Computed values

At the r²SCAN level, Sc3FeO [Pm-3m] (-0.5% biaxial strain in the (111) plane) shows an a-axis lattice constant of 4.342 Å, a mass per unit volume of 4.194 g/cc, an average distance from each atom to its closest neighbor of 2.349 Å, a smallest first-neighbour distance of oxygen of 2.171 Å, a maximum distance from O to its first-shell neighbors of 2.171 Å and an out-of-plane strain ε⊥ for the (111) orientation of 0.316 %. According to HSE, ordered Zn₀.₇₅Cd₀.₂₅Se [Amm2] has a mean atomic volume of 25.8 Å3/atom. At the DFT-LDA level, InPd₃ [P6₃/mmc] (remark: doubtful: it includes the strain energy of another functional's geometry) shows a ΔEf of -0.43 eV per atom. Experiment gives InPd3 (I4/mmm) a formation enthalpy of -212.6 kJ/mol, or -0.5509 eV/atom (powder, 320 K, liquid-tin solution calorimetry). According to HSE, InHfSb [P4/nmm] (remark: without LO-TO splitting) has a maximum zone-center phonon frequency (no LO-TO splitting) of 176 cm-1. According to HSE, AsMn₃Pt [P4̄m2] has a mean atomic volume of 21.0 Å3/atom. According to GGA-PBEsol, CsNaSe [P4₂/mmc] (remark: without LO-TO splitting) has a maximum zone-center phonon frequency (no LO-TO splitting) of 138 cm-1. According to BLYP, ordered ZnS₀.₅Se₀.₅ [I4̄2d] (biaxial ε∥ = +1%, (110) plane) has a strain energy of 1.547 meV/atom and a ⟨σ∥⟩ (tension positive) of 1.085 GPa. At the GGA-PBEsol level, Mg4Bi [P-3m1] (remark: doubtful) shows a density of electronic states g(E) within roughly 0.2 eV on either side of the Fermi level of 0.469 states/eV per atom. According to HSE, gamma-AlTi (ε_[001] = -3%, uniaxial) has a minimum optical phonon frequency ω_min at the Γ point (imaginary modes negative) of 290.8 cm-1. At the r²SCAN level, O₃PdSr [C2/m] (biaxial ε∥ = -1%, (010) plane) shows a strain energy of 1.988 meV/atom and a ⟨σ∥⟩ (tension positive) of -2.379 GPa. At the GGA-PBEsol level, BaLi₄Sb₂ [R3̄m] shows a mean atomic volume of 24.0 Å3/atom. At the DFT-LDA level, S₅TeZr₃ [P3m1] (ε_[112̄0] = +3%, uniaxial) shows a mean atomic volume of 22.5 Å3/atom.